Simulation summary

HfMoO5 in I4mm by DFT-PBE → formation energy from the elements -2.43 eV/atom
zincblende CdTe, using the HgTe cell parameters by PBE+D3(BJ) → directional harmonic mean hole mass ⟨1/m_h*⟩⁻¹ 0.139 m₀; vs experimental value: unstrained CdTe (F-43m): hole mass 0.72 mₑ (of the heavy hole)
NbP in I41md by DFT-PBEsol → wavenumber of the lowest-lying optical phonon at the Brillouin zone centre (negative if imaginary) 180.7 cm⁻¹
CuIn in Pm-3m by r2SCAN+D3(BJ) (remark: doubtful: it includes the strain energy of another functional's geometry) → ΔE (vs. P3m1 phase) -94.08 meV/atom
TaCu in R-3m, +2.25% biaxial strain in the (0001) plane, other dimensions held by WC → computed energy gap 0.00 eV
Cs2LiBiBr6 in Fm-3m by RPBE → directional harmonic mean hole mass ⟨1/m_h*⟩⁻¹ 1.480 m₀
MgZnTe2 in P3m1 by r2SCAN+D3(BJ) → formation energy from the elements -0.76 eV/atom
Hf3V2N5 in R-3m by DFT (LDA) → electronic DOS in a window of about ±0.2 eV centered on the Fermi energy 0.476 states/eV per atom
SrCaCd4Bi4 in P2/m by DFT-PBEsol → formation energy from the elements -0.35 eV/atom
CdGeTi2O6 in R3 by DFT-PBEsol → computed minimum direct band gap 1.781 eV
H4CoO2Cl2 in C2/m by DFT-r2SCAN (remark: doubtful) → a 7.403 Å, lattice parameter c 3.522 Å; vs experimental value: a = 7.315, b = 8.544, c = 3.581 Å (electron diffraction, on the paper's own axes)
CrZnTe2 in R-3m by MACE-MPA-0 (machine-learned potential) (remark: not the ground state) → V/N 23.8 Å³ per atom
kieserite-type MgH2SeO5 in C2/c, uniaxial strain ∥ [010]: -1.5% by HSE06@PBE → computed minimum direct band gap 5.444 eV
In3GaAs4 in R3m, uniaxial strain ∥ [0001]: +3.6% by DFT-PBE → average strain perpendicular to the loading direction -0.717 %
WOSe in P-6m2, uniaxial strain ∥ [0001]: -3% by rev-vdW-DF2 → total energy per atom referenced to zero strain 2.770 meV/atom, σ_uniaxial (tensile > 0) -1.709 GPa
BAlN2 in P-4m2, -1.5% (001) biaxial strain, out-of-plane dimension fixed by DFT-PBEsol → mean nearest-neighbor separation 1.675 Å, minimum first-shell distance around B 1.623 Å, distance from B to its farthest first-shell neighbor 1.623 Å